First-principles data

Formula, Space group, System, Functional, Remark, Result, experimental value
tetragonal SrFe2As2, "I4/mmm, No. 139", -, DFT (PBEsol), -, formation energy -0.60 eV atom⁻¹, -
hexagonal WS3, "P6/mmm, No. 191", -, DFT (PBE), doubtful: it includes the strain energy of another functional's geometry, formation energy -0.13 eV atom⁻¹, -
orthorhombic FeS2, -, biaxially strained by -1.5% in the (001) plane, DFT-LDA, doubtful, electron effective mass 1.42 m0, -
Si6Ge5Sn, P3m1, -, PET-OMat-S (machine-learned potential), -, atomic volume 22.9 Å³/atom, -
tetragonal MnFe2Al, "I4/mmm, No. 139", biaxially strained by +1.5% in the (100) plane, DFT-LDA, -, largest local magnetic moment (spin contribution) 2.081 Bohr magnetons, -
cubic ordered SrSe0.25S0.75, "Pm-3m, No. 221", -, DFT (PBEsol), -, D_calc 3.967 g/cm3; mean nearest-neighbour distance 3.019 Å; cell length a 6.037 Å; mean Sr-site bond distance (CN = 6) 3.019 Å, -
hexagonal TaNbSe2Te2, "P-6m2, No. 187", -, DFT-LDA, doubtful: it includes the strain energy of another functional's geometry, formation energy -0.58 eV atom⁻¹, -
Ta2WTiSi4, Pmm2, -, PET-OMAD-S (machine-learned potential), -, atomic volume 15.0 Å³/atom, -
SrZnSi3, I4mm, -, DFT (PBE), without LO-TO splitting, highest-frequency Γ mode without LO–TO splitting 332 1/cm, -
rhombohedral GeSnSSe, "R3m, No. 160", -, GW (G0W0@PBE), doubtful: the gap is so narrow that the bands may be crossed or inverted, computed energy band gap 0.13 eV, -
L12 PdCu3, Pm-3m, -, PW91, -, atomic volume 12.7 Å³/atom, volume 12.56 Å³/atom (diffraction)
orthorhombic Ba3SnTi2O9, "Cmmm, No. 65", -, PBE0, -, computed energy band gap 4.55 eV, -